Simulation summary

formula	symmetry	system	functional	calculated band gap [eV]	experiment
(001) alpha-Sr2VO4 surface	-	film thickness 18.9 Å	rev-vdW-DF2	0.00	Sr2VO4 (I4/mmm): band gap 0.2 eV (film, optical conductivity)
(11-20) Cd3Zn2Se2Te3 surface	R3m, no. 160	film thickness 4.4 Å	HSE	2.84	-
HfRhAl	Pnma	-	GGA-PBEsol	0.00	-
(100) orthorhombic vanadium pentoxide surface	Pmmn, no. 59	film thickness 5.3 Å	HSE	4.37	bulk V2O5 (Pmmn): band gap 2.3 eV
NbW	Cmmm, no. 65	-	GGA-PBEsol	0.00	-
SnS2 (tin disulfide)	I-42d, no. 122	(110) surface plane, film thickness 8.1 Å	sX-LDA	2.29	bulk SnS2 (phase not stated): band gap 2.18 eV (bulk)
Fe5PtPd3Ni	P4mm, no. 99	-	HSE	0.00	-
LiCd2GaSe2S2	Fmm2, no. 42	-	B1WC	2.53	-
(110) La2IrPd surface	P4/mmm, no. 123	film thickness 10.1 Å	HSEsol	0.00	-
Pt4Cu3Al	C2/m	(100) surface, 3.9 Å film	r²SCAN	0.00	-
(100) Mg2ScCu surface	I4/mmm, no. 139	film thickness 4.5 Å	HSE	0.00	-
Ti6Co5Cu	Immm	(001) surface, 12.5 Å film	GGA-PBEsol	0.00	-
CsAuSe3	C2/c	(001) surface, 10.6 Å film	HSE	2.42	-
HgPtCl6	C2/m, no. 12	free-standing 2D crystal, 3L	vdW-DF2	1.14	-
YAgPb2S4	P2/m	-	r²SCAN	1.29	-
(010) PtPdTe2Se2 surface	P21/c, no. 14	film thickness 16.3 Å	rVV10	0.00	-
(100) monoclinic lutetium oxide surface	C2/m, no. 12	film thickness 11.2 Å	HISS	5.39	bulk Lu2O3 (Ia-3): band gap 5.79 eV (optical spectra)
WMoIrAg	-	(001) slab, ~10 Å thick, indexed on the ordered crystal's axes	HSE	0.00	-
Ca2Pd6Ga	C2/m	(001) surface, 5.9 Å film	HSE	0.00	-
CsKCdPbO4	P2/m	-	HSE	2.02	-
(11-20) SrPtAl2 surface	R-3m, no. 166	film thickness 4.3 Å	HSE	0.00	-
CsGaH4	Pnma, no. 62	-	HSE	6.10	-
(010) Ba2AgCu surface	P21/m, no. 11	film thickness 4.6 Å	r2SCAN+rVV10	0.00	-
VOF2	Imm2	sheet, 2 layers	r2SCAN+D3(BJ)	1.22	-
(110) WIr2Ga surface	P4/mmm, no. 123	film thickness 8.0 Å	HSE	0.00	-
Y2IrNi	P21/m, no. 11	-	HSE	0.00	-
CoPd2Ni4	R3m	(11-20) surface, 3.9 Å film	GGA-PBEsol	0.00	-
BaNCOI	Pnma	-	HSE	5.65	-
(11-20) Pt2Pd7 surface	P-31m, no. 162	film thickness 7.1 Å	GGA-PBEsol	0.00	-
(100) LaPd4Sn2 surface	P42/mnm, no. 136	film thickness 4.0 Å	HSE	0.00	-
(0001) hexagonal chromium disilicide surface	-	film thickness 12.6 Å	HSE	0.43	bulk CrSi2 (C40, P6222): band gap 0.35 eV (single crystal)
LaScO3 (lanthanum scandate)	P-6m2, no. 187	(11-20) surface plane, film thickness 8.9 Å	HSE	1.68	bulk LaScO3 (Pnma): band gap 6.0 eV (onset of optical conductivity)